Task: estimate the r²SCANh result for Ga₈O₁₈B₄ (Cm).
Answer: ΔEf -2.25 eV/atom

Task: estimate the r2SCAN meta-GGA result for LuPd2Si (Pnma).
Answer: ΔEf -0.99 eV/atom

Task: estimate the r²SCAN+rVV10 result for β-Li3PO4 (Pmn21).
Answer: ΔEf -2.62 eV/atom
When it is measured, the formation enthalpy is -2096 kJ/mol (powder, 298.15 K, evaluated thermochemical data).

Q: What does DFT-LDA give for ordered HgSe₀.₅S₀.₅ (P4̄m2)?
A: The ΔEf is -0.18 eV/atom.

Q: What does r²SCAN+rVV10 give for Zn₂SiTe₄ (I4̄)?
A: The ΔEf is -0.33 eV/atom.

Task: estimate the r²SCAN+rVV10 result for SiAsSe (P1̄).
Answer: ΔEf -0.25 eV/atom

Task: estimate the r2SCAN meta-GGA result for zinc selenide.
Answer: ΔEf -0.85 eV/atom
In the lab, it shows a formation enthalpy of -163 kJ/mol (298 K).

Task: estimate the HSE06 hybrid DFT result for SnCaF₄ (P4/mmm).
Answer: ΔEf -3.10 eV/atom

Task: estimate the rev-vdW-DF2 result for alpha-germanium telluride.
Answer: ΔEf -0.10 eV/atom
In the lab, it shows a formation enthalpy of -7.8 kcal/mol, or -0.169 eV/atom (298 K).

Q: What does r²SCAN+rVV10 give for In₅Se₅Br (P2₁/m) (spin-restricted)?
A: The ΔEf is -0.69 eV/atom.

Task: estimate the r2SCAN meta-GGA result for W₅Si₃N (P6₃/mcm).
Answer: ΔEf -0.03 eV/atom

Task: estimate the r2SCAN meta-GGA result for lithium nickel oxide (C2/m).
Answer: ΔEf -1.54 eV/atom
Experiment gives LiNiO2 (R-3m) a formation enthalpy of -593.2 kJ/mol (powder, 298 K, high-temperature oxide melt drop solution calorimetry).